DFT results

orthorhombic LiBiTeO6 [Imma] (+0.5% (001) biaxial strain) was studied in PBEsol, where its calculated smallest direct gap equals 0.371 eV.

trigonal ordered W0.5Mo0.5S0.25Se1.75 [P3m1] (-1% (0001) biaxial strain) was studied in PBE0@PBE, where its calculated smallest direct gap equals 2.676 eV.

Within PBE, trigonal ordered In0.5Ga0.5N [P3m1] (-1.5% (0001) biaxial strain) is found to have a calculated smallest direct gap of 0.443 eV. When In0.5Ga0.5N (alloy, wurtzite, P63mc) is measured, the band gap is 1.75 eV (film, 295 K, optical absorption).

A sheet of Hf3S4Se2 was studied in PBE, where its calculated smallest direct gap equals 0.979 eV.

trigonal In3AlGa2P3As3 [P31m] was studied in r²SCAN+D3(BJ), where its calculated smallest direct gap equals 0.329 eV.

Within PBE, a sheet of BiOI (bismuth oxyiodide) is found to have a calculated smallest direct gap of 2.138 eV.

Within PBEsol, monoclinic ScLuAl2S6 [P21/c] is found to have a calculated smallest direct gap of 0.995 eV.

Within LDA (VWN), In3GaSe4 [P3m1] (+1% uniaxial strain along [0001]) is found to have a calculated smallest direct gap of 0.198 eV.

A sheet of GeS (germanium monosulfide) was studied in HSE06@PBE, where its calculated smallest direct gap equals 2.057 eV.

monoclinic HfPtS4 [P2/m] (+0.75% (100) biaxial strain) was studied in HSE06@PBE, where its calculated smallest direct gap equals 1.908 eV.

trigonal BaSb2O6 (barium antimonate) [P-31m] was studied in PBEsol+D3(BJ), where its calculated smallest direct gap equals 2.980 eV.

orthorhombic ordered W0.5Mo0.5O3 [Amm2] was studied in HSE06, where its calculated smallest direct gap equals 1.940 eV.

Within GW (G0W0@PBEsol), monoclinic ordered In0.25Ga0.5Al0.25As [Pm] is found to have a calculated smallest direct gap of 1.163 eV.

Within PBEsol, β-tin selenide is found to have a calculated smallest direct gap of 0.240 eV. In the lab, SnSe (orthorhombic, Pnma) shows a smallest direct gap of 1.2 eV (300 K).

orthorhombic ordered Sn0.25Si0.75O2 [Cmmm] (constrained to the SnGe3O8 lattice) was studied in HSE06@PBE, where its calculated smallest direct gap equals 3.256 eV.

orthorhombic Li2CdSnS4 [Pmn21] (biaxially strained by +3.6% in the (001) plane, cell otherwise fixed) was studied in rev-vdW-DF2, where its calculated smallest direct gap equals 1.749 eV. In the lab, unstrained Li2CdSnS4 (orthorhombic, Pmn21) shows a band gap of 3.26 eV.

Within HSE06@PBE, orthorhombic ordered CdSe0.2Te0.8 [Imm2] is found to have a calculated smallest direct gap of 1.190 eV. In the lab, CdSe0.2Te0.8 (alloy, F-43m) shows a band gap of 1.43 eV (photoluminescence).

Within B3LYP, cubic AgCl (silver chloride) [F-43m] is found to have a calculated smallest direct gap of 2.555 eV. As measured, AgCl (Fm-3m) has a smallest direct gap of 5.1 eV (roughly, at an unstated temperature, from the absorption edge).

Within PBE+D3(BJ), In2GaAl3N6 [Cm] (+2.4% uniaxial strain along [100]) is found to have a calculated smallest direct gap of 1.486 eV.

Within PBE, Mg3ZnO4 [P-43m] (-0.5% biaxial strain in the (001) plane) is found to have a calculated smallest direct gap of 2.650 eV.

Within HSE06@PBE, hexagonal ordered W0.5Mo0.5SeTe [P-6m2] (-1.2% (0001) biaxial strain) is found to have a calculated smallest direct gap of 1.198 eV.

Within HSE06@PBE, sinoite (disilicon dinitride oxide) (+2.4% strain along [100], no Poisson relaxation) is found to have a calculated smallest direct gap of 6.311 eV.

Within HSE06@PBE, monoclinic HfSSe [C2/m] (shear strain of +0.75% between the [010] and [001] directions) is found to have a calculated smallest direct gap of 1.237 eV.

Within HSE06@PBE, orthorhombic tridymite (silica) [C2221] (+0.75% (001) biaxial strain) is found to have a calculated smallest direct gap of 7.391 eV. Experimentally, unstrained SiO2 (P42/mnm) has an optical gap of 8.75 eV (single crystal, 290 K, optical absorption threshold).